First-principles data

Experimentally, unstrained PbTiO3 (P4mm) has an electronic permittivity of 7 (300 K) and a refractive index of 2.668 (ceramic, at 633 nm, 300 K, ellipsometry). With DFT (PBEsol), we obtain for tetragonal PbTiO3 in P4mm (-2% biaxial strain in the (001) plane) a lowest Γ-point phonon frequency excluding acoustic modes (imaginary reported as negative) of 100.2 cm-1, a relative permittivity ε$_r$ (electronic contribution, averaged over directions) of 6.713, a static refractive index n(0) averaged over directions of 2.591 and an optical anisotropy Δn (n$_e$ − n$_o$) of -0.093.

Calculations on rhombohedral ordered AlP$_{0.25}$As$_{0.75}$ in R3m (keeping the Ga$_4$PAs$_3$ lattice) with PET-OMat-S+D3(BJ) (machine-learned potential) yield a lowest Γ-point phonon frequency excluding acoustic modes (imaginary reported as negative) of 57.79 cm-1.

Calculations on Mg2CdZnSe4 in Pm with PET-MAD-S 1.6 (machine-learned potential) yield a lowest Γ-point phonon frequency excluding acoustic modes (imaginary reported as negative) of 46.05 cm-1.

With SevenNet-l3i5 (machine-learned potential), we obtain for Pb2ZrNbO6 in P4mm a lowest Γ-point phonon frequency excluding acoustic modes (imaginary reported as negative) of -59.20 cm-1.